[DFT (LDA)] MoTiSi2C4 (P3m1), under 4 GPa: density of electronic states g(E) within roughly 0.2 eV on either side of the Fermi level = 0.264 states/eV per atom
[optB88-vdW] Al3GaP3Sb (Cm): computed Eg = 0.30 eV
[DFT-PBEsol] CaGe4O9 (C2), (010) in-plane biaxial strain of -1% (remark: without LO-TO splitting): highest Γ-point phonon frequency = 876 cm⁻¹
[DFT-PBEsol] Mn3HgSe2Te2 (P3m1) (remark: not the ground state): net magnetization = 1.86 μB/atom
[DFT (LDA)] RhAsS (Pmn21): computed Eg = 0.00 eV; vs experiment: RhAsS (phase not stated): band gap = 1.2 eV
[HSEsol] Co8Pd (I4/mmm), (001) in-plane biaxial strain of +2% (remark: doubtful: the cells may be in different spin or electronic states, so their differences needn't come from the stated change): density of electronic states g(E) within roughly 0.2 eV on either side of the Fermi level = 0.262 states/eV per atom, spin polarization near the Fermi level = -28.35 %, maximum local spin moment = 2.147 Bohr magnetons, E_strain = -6.352 meV/atom, mean biaxial stress (tension positive) = -1.355 GPa
[DFT-HSE06] PtY2O2 (I4/mmm): computed Eg = 0.00 eV
[PBEsol+SOC] LuBaB2O6 (R-3): computed Eg = 0.00 eV
[DFT-r2SCAN] Ga4CdP4Se (R3m), +0.5% axial strain in the [0001] direction: average volume per atom = 21.7 Å³ per atom
[PET-OMat-S (machine-learned potential)] CoFeSc3Mg (I4/mmm): E_f = -0.20 eV/atom
[DFT-HSE06] InCuNiHf (F-43m), (001) in-plane biaxial strain of -3%: average volume per atom = 15.4 Å³ per atom
[DFT-r2SCAN] GaPdZr (Cm): average volume per atom = 17.1 Å³ per atom
[PBEsol+DMFT] LiNbPtCd (F-43m): maximum long-time d-shell magnetic moment in the paramagnetic phase = 0.061 Bohr magnetons, largest instantaneous d-shell magnetic moment = 1.815 Bohr magnetons
[DFT-PBEsol] CoPt2 (Immm): lowest zone-centre optic mode frequency (negative when imaginary) = 105.3 cm⁻¹
[DFT-r2SCAN] Cd3HgSe4 (Pm-3m): density of electronic states g(E) within roughly 0.4 eV on either side of the Fermi level = 0.190 states/eV per atom, maximum phonon frequency at Γ (simulation cell) = 159.2 cm⁻¹
[MACE-MPA-0 (machine-learned potential)] ZrCu2Sn2 (I4/mmm): E_f = -0.06 eV/atom
[DFT-PBEsol] InBSb2 (P-4m2), +1.6% strain along [001], no Poisson relaxation (remark: doubtful): phonon contribution to the basal-plane electrical resistivity at 300 K = 71.08 micro-ohm cm, phonon-limited electrical resistivity ρc at 300 K = 79.44 micro-ohm cm, electron-phonon mass enhancement parameter λ = 0.180, mean free path of electrons at 300 K = 11.87 nm
[DFT-r2SCAN] AlAsO4 (Cmmm): average volume per atom = 8.9 Å³ per atom; vs experiment: AlAsO4 (P3121): volume = 13.66 Å³/atom (diffraction)
[DFT-HSE06] K2MgCaI6 (Pm), at the lattice parameters of CaMgTl2I6: computed lowest direct bandgap = 3.919 eV
[PET-OMat-S (machine-learned potential)] Ga2AgLiTe4 (I-4): average volume per atom = 31.2 Å³ per atom
[rVV10] ordered VSe1.5Te0.5 (P-6m2): lowest zone-centre optic mode frequency (negative when imaginary) = 14.40 cm⁻¹
[DFT-r2SCAN] RuNdSi3 (I4mm): lowest zone-centre optic mode frequency (negative when imaginary) = 129.7 cm⁻¹
[HISS+SOC] GaRh2CaSi (I4mm): density of electronic states g(E) within roughly 0.2 eV on either side of the Fermi level = 0.277 states/eV per atom
[HSE06+D3(BJ)] PtSn2S3Se3 (P3m1): E_f = -0.50 eV/atom
[DFT-PBEsol] Ga2CuLaIn (I-4m2): E_f = -0.47 eV/atom
[BLYP] ordered Sn0.75Si0.25O2 (Cmmm): computed Eg = 0.72 eV
[DFT-PBEsol] ordered Mg0.5Zn0.5O (C2/m): average volume per atom = 9.5 Å³ per atom
[GW (G0W0 from PBEsol)] Sc2SiO5 (I41/amd): computed lowest direct bandgap = 5.375 eV
[DFT-PBEsol] Ga6RhLa (P4/mmm): E_f = -0.57 eV/atom
[DFT (LDA)] ZrNi2Cu3 (P6/mmm): average volume per atom = 12.5 Å³ per atom
[SevenNet-l3i5 (machine-learned potential)] Zn2IrSr (R3m), (0001) in-plane biaxial strain of -3%: E_strain = 25.05 meV/atom, mean biaxial stress (tension positive) = -5.870 GPa
[DFT-HSE06] AuKSe2 (P4/mbm), (100) in-plane biaxial strain of -3% (remark: without LO-TO splitting): highest Γ-point phonon frequency = 241 cm⁻¹; vs experiment: unstrained AuKSe2 (P4/mbm): highest zone-centre phonon = 231 cm⁻¹ (far-infrared absorption)